Formula & Space group & System & Theory & Remark & Calculated electronic band gap [eV] & observed \\
\hline
zincblende ZnSe & - & - & HSE06@PBE & - & 2.40 & band gap = 2.7 eV (bulk) \\
tetragonal SiS2 & I-42d & (110) surface, 6.0 Å film & HSE06@PBE & - & 3.34 & - \\
ordered Zr₀.₅Ti₀.₅SSe & #6 & sheet, N = 2 layers & PBE+D3(BJ) & - & 0.00 & - \\
zinc-blende InSb & F-43m & - & WC & - & 0.00 & band gap = 0.18 eV (cubic, 300 K) \\
ordered GaP₀.₄As₀.₆ & #44 & - & HSE06@PBE & - & 1.76 & GaP0.4As0.6 (alloy, F-43m): band gap = 1.91 eV (300 K) \\
In5GaSe6 & - & sheet & DFT (PBE) & - & 1.68 & - \\
ordered W₀.₅Mo₀.₅Se₂ & #51 & sheet, N = 2 layers & PBE+D3(BJ) & - & 1.12 & W0.5Mo0.5Se2 (monolayer, P63/mmc): optical gap = 1.65 eV (monolayer, 12 K, photoluminescence) \\
Cd₂MgTe₃ & #156 & (11-20)-oriented surface, 9.3 Å thick film & RPBE & - & 1.81 & - \\
Sc2Se2Te & R-3m & sheet, 3 layers & HSE06 hybrid DFT & - & 1.82 & - \\
ordered Na₀.₅Li₀.₅NbO₃ & #146 & - & PW91 & - & 3.16 & - \\
Bi₂Se₃ & #62 & - & HSE06@PBE & - & 1.41 & Bi2Se3 (rhombohedral, R-3m): band gap = 0.3 eV (single crystal) \\
ordered Mg₀.₅Zn₀.₅SiO₃ & #146 & - & HSE06@PBE & - & 6.63 & - \\
AlInB4N6 & Cm & - & DFT (PBEsol) & - & 2.92 & - \\
SnHfO₄ & #12 & (100)-oriented surface, 5.3 Å thick film & DFT (PBE) & - & 1.52 & - \\
Al₂InPAs₂ & #44 & (100)-oriented surface, 6.1 Å thick film & HSE06@PBE & - & 1.06 & - \\
SiCO₄ & #20 & - & HSE06 hybrid DFT & - & 8.38 & - \\
CdPtHf₄ & #12 & (100)-oriented surface, 5.8 Å thick film & r2SCAN meta-GGA & - & 0.00 & - \\
2H-SiC & P63mc & - & r2SCAN meta-GGA & - & 2.66 & band gap = 3.3 eV (2H, indirect) \\
Bi₂SrO₆ & #162 & - & DFT (PBEsol) & - & 1.26 & optical gap = 2.0 eV (diffuse reflectance) \\
CdCl2-type CoCl2 & R-3m & sheet, 3 layers & MS2 & - & 1.74 & CoCl2 (R-3m): band gap = 3.9 eV (film, 1 layer, scanning tunnelling spectroscopy at low temperature) \\
MgZnO2 & - & (11-20) film, about 8 Å thick ({110} on the underlying cubic axes), with Cu for the outermost Zn & PBE+D3(BJ) & - & 1.31 & - \\
SnGeSi₄ & #8 & - & HSE06 hybrid DFT & - & 0.90 & - \\
TaAlO₄ & #60 & (010)-oriented surface, 11.3 Å thick film & DFT (PBEsol) & - & 3.32 & - \\
Hf3ZrN4 & Imm2 & (100) surface, 4.7 Å film & r2SCAN+rVV10 & - & 0.00 & - \\
ordered Hf₀.₅Zr₀.₅O₂ & #88 & - & DFT (PBE) & - & 4.30 & - \\
MnPSe3 & C2/m & - & r2SCAN+rVV10 & not the ground state & 0.32 & MnPSe3 (rhombohedral van der Waals layered, R-3): band gap = 2.27 eV (optical absorption) \\
ordered Sn₀.₂₅Si₀.₇₅ & #42 & (100)-oriented surface, H-passivated thin film, t = 8.1 Å & PW91 & - & 1.19 & - \\
WS₂ & #194 & sheet, N = 2 layers & HSE06 hybrid DFT & - & 1.97 & WS2 (P63/mmc): optical gap = 1.98 eV (nanostructure, 1 layer, room-temperature photoluminescence) \\
AlGaAs2 & Cm & - & HSE03 & - & 1.58 & - \\
wurtzite CdS & #186 & (11-20)-oriented surface, 10.5 Å thick film & PBE0@PBE & - & 3.29 & bulk CdS (wurtzite, P63mc): band gap = 2.41 eV (direct) \\
ScGe₂SbSe₅ & #156 & sheet, layer number N = 1 & HSE06 hybrid DFT & - & 1.09 & - \\
SnGe₃AsS₂Cl & #6 & - & rev-vdW-DF2 & - & 0.48 & - \\